DFT results

TlTiSbO₆ (No. 149) by r²SCAN => max. principal κL (300 K, BTE, r2SCAN) 6.66 W m-1 K-1
Y2FeCo2 (Immm) by r²SCAN => largest local moment 2.78 μB, magnetization 0.00 T, magnitude of the spin polarisation P at the Fermi energy 0.00 %, energetic preference for ferromagnetism over the lowest-lying alternative ordering -39 meV per magnetic atom
MgGa2GeN4 (I-42m) by an independent-particle absorption spectrum (r²SCAN, shifted to G0W0's gap) => photon energy at which the absorption coefficient reaches 1 μm⁻¹ 3.85 eV, calculated energy of the absorption threshold above the fundamental gap 0.04 eV, birefringence Δn at 589 nm 0.018, n(589 nm) 2.20
AlB2 (P6/mmm), (0001) surface by r²SCAN+rVV10 => vacuum work function 4.9 eV
(151) HfGaGe surface (No. 63) by r²SCAN => surface formation energy 1.3 J m-2
full-Heusler Ni2HfSn (Fm-3m) by PBEsol => rigidity modulus 54 GPa, modulus of elasticity in tension 147 GPa
La₃NiAu₃ (No. 146), spin-unpolarized by r²SCAN+rVV10 => density 10.43 g/cm^3, atomisation energy per atom 4.82 eV atom⁻¹, total density of states (TDOS) at EF 0.796 per eV per atom
(101̄1) Sr₃NiIrO₆ surface (No. 167) by r²SCAN => surface formation energy 1.2 J m-2
ZrSnO3 (R-3) by r²SCAN+U+rVV10 => relative weight of four-phonon processes in the scattering of heat-conducting phonons at 300 K (r2SCAN+U Boltzmann transport) 5.1 %, MFP above which phonons contribute half of κL at 300 K from the Boltzmann transport equation with r²SCAN+U 117.2 nm, κl,avg (300 K, isotopically pure, BTE, r²SCAN+U) 11.20 W m-1 K-1
Ge₂SeS₂ (No. 9) by r²SCAN+rVV10 => compression modulus 12 GPa
chalcopyrite CuAlSe2 (I-42d) by B3LYP => εs 9; vs experimental value: static permittivity 8.28 (in the basal plane, polarised infrared reflectivity)
(110) Ta₄W surface (No. 87) by PBEsol => vacuum work function 3.9 eV
Mn₆RhPt (No. 123) by r²SCAN => fraction of incident solar radiation absorbed by a flat surface 42 %, visible light transmission (VLT) at 10 nm film thickness 16 %, −ε1/ε2 at 633 nm 0.04, spectral reflectance at 633 nm 61 %, mean imaginary relative permittivity ε″ due to interband transitions in the 800–2500 nm range 25.4, average C_abs/V of a small sphere in water (λ = 700–1350 nm) 2.9 μm² per μm³
Fe₃Co₇ (No. 12) by r²SCAN => compression modulus 201 GPa
(112̄0) HgCd₄S₅ surface (No. 160) by r²SCAN => surface formation energy 0.4 J m-2
Sr₃Al₂N₄ (No. 52) by HSE06, with r²SCAN's spin-orbit correction => calculated energy gap of the photodiode's absorbing layer 3.01 eV
Pb₃As₂ (No. 166) by r²SCAN+rVV10 => compression modulus 41 GPa
Na₃BeAlSi₂O₈ (No. 18) by Boltzmann equation in r²SCAN => coherence fraction κC/(κP + κC) at 300 K from r2SCAN BTE calculations 18.00 %, average phonon broadening relative to mode frequency at 300 K from the BTE with the r2SCAN functional 2.60 %, directionally averaged lattice thermal conductivity κL at 300 K from the r2SCAN phonon BTE 4.02 W m-1 K-1
(011̄5) ZnGaSbTe surface (No. 160) by r²SCAN+rVV10 (remark: may be polar) => surface formation energy 0.7 J m-2
Ce₂Co₁₅Al₂ (No. 166) by PBEsol => average transport spin polarization P (phonon scattering only) 69 %, max. current spin polarization P_max over all directions (e–ph scattering only) 81 %, unsigned mean current spin polarisation with phonon scattering alone 69 %, phonon-limited electrical resistivity at 300 K in the lowest-resistivity direction 63.22 uOhm cm
Pd₂SbTe (No. 187) by r²SCAN, from the Fermi surface => directionally averaged Drude plasma energy 5.53 eV
Fe₃Ni (No. 225) by r²SCAN => net magnetization 2.3 Bohr magnetons per atom
ZrCu4Ag (F-43m) by PBEsol => rigidity modulus 72 GPa, modulus of elasticity in tension 187 GPa
Li2TeO4 (P4122), (100) surface by r²SCAN (remark: may be polar) => surface formation energy 1.1 J m-2
MnPd₁₉ (No. 123) by r²SCAN => largest local moment 4.18 μB, magnetization 0.45 T, magnitude of the spin polarisation P at the Fermi energy 69 %, energetic preference for ferromagnetism over the lowest-lying alternative ordering 58 meV per magnetic atom
(101̄0) RbAg₃Al₂ surface (No. 191), different surface termination by r²SCAN => surface formation energy 0.6 J m-2
(331) Co₂RuAl surface (No. 225) by r²SCAN => vacuum work function 4.5 eV
Sr₂Mg₂Zn₁₅ (No. 166) by isotropic Eliashberg theory in r²SCAN => isotropic Eliashberg Tc 0.8 K
Ag2CdSiS4 (Pc), (110) surface by r²SCAN+rVV10 => surface formation energy 0.4 J m-2
Cr₂O(PO₄) (No. 62), temperature: 300, grain: 50 by r²SCAN+U (remark: without scattering by spins) => lattice thermal conductivity along the most conductive direction at 300 K (BTE, r2SCAN+U) 9.43 W m-1 K-1, κl,avg (300 K, isotopically pure, BTE, r²SCAN+U) 8.47 W m-1 K-1, BTE-calculated LTC along the a axis at 300 K using r2SCAN+U 6.81 W m-1 K-1, lattice thermal conductivity along the b axis at 300 K (BTE, r2SCAN+U) 9.43 W m-1 K-1, lattice thermal conductivity along the c axis at 300 K (BTE, r2SCAN+U) 8.99 W m-1 K-1
BaTa₂O₆ (No. 162) by r²SCANh => volume per atom 16 Å³/atom
(101) monoclinic TiO surface by r²SCAN => vacuum work function 2.7 eV; vs experimental value: TiO (phase not stated): work function 4.7 eV (photoemission spectroscopy)